C15 MgZn2 (space group Fd-3m) / r2SCAN / calculated density: 5.34 g/cm3 / formation energy with respect to competing phases: 10 meV atom⁻¹ / cohesion energy: 1.71 eV atom⁻¹ / electronic DOS g(E_F): 0.18 per eV per atom; vs observed: MgZn2 (η', distorted Ni2In (B8_2) type, P21/m): density 4.34 g/cm³ (density from lattice constants, precipitate in Al-Zn-Mg alloy, electron diffraction)
KF5 (space group Imm2) / r²SCAN+rVV10 / E_f: -1.05 eV atom⁻¹
TiNbS2 (space group P-6m2) / phonons alone in PBEsol, at 300 K / electron λ_mfp(300 K): 7.1 nm
K2TaNbO6 (space group Pm) / r2SCAN / static dielectric constant κ: 67.6; vs observed: KTa0.50Nb0.50O3 (alloy): static permittivity 290 (at 12.5 GHz, 350 nm film on R-plane sapphire, resonant cavity)
Zr5SiSb3 (space group P63/mcm) / PBEsol, Reuss's bound at 300 K / Reuss lower bound on the bulk modulus at T = 300 K from GGA-PBEsol: 122.1 GPa
LiAl7 (space group P4/mmm) / r2SCAN / phonon-limited resistivity at 300 K along the most conductive direction (r2SCAN): 3.58 uOhm cm / ratio of the largest to the smallest principal resistivity calculated with r2SCAN: 3.16 / phonon-limited resistivity at 77 K from the Ziman formula (r2SCAN): 0.43 uOhm cm / r2SCAN relative temperature coefficient of the electron-phonon resistivity, d(ln ρ)/dT, at 300 K: 0.40 % per K / Drude relaxation time at 300 K (r2SCAN): 12.7 fs / plasma energy ħω_p (r2SCAN): 9.13 eV
Na5H3O (space group Cm) / rev-vdW-DF2 / calculated minimum vertical gap between the valence and conduction bands: 2.42 eV
LiGa2 (space group P4/nmm) / r2SCAN / magnetization M: 0.00 μ_B/atom
LaTi2O5F (space group Pnma) / HSE06 / calculated energy gap: 4.62 eV
Ti2CuH3 (space group P4/nmm) / r2SCAN / magnetization M: 0.00 μ_B/atom
BaHBO2 (space group P2_1/c) / r2SCAN / calculated density: 4.28 g/cm3 / formation energy with respect to competing phases: 45 meV atom⁻¹ / cohesion energy: 5.50 eV atom⁻¹
NaAsS2 (space group P2_1/c) / r2SCAN / cell volume per atom: 23.7 A^3/atom; vs observed: volume 23.00 Å³/atom (diffraction)
Sr2Hf(CN2)4 (space group C2/m) / HSE06 / calculated energy gap: 3.46 eV
Pb2ZnTe3 (space group R3m) / r2SCAN / cell volume per atom: 33.5 A^3/atom
Cu2Ge (space group P4/nmm) / PBEsol / cell volume per atom: 13.3 A^3/atom
ErTaO4 (space group I41/a) / HSE06 (remark: 4f levels left out) / calculated energy gap: 6.24 eV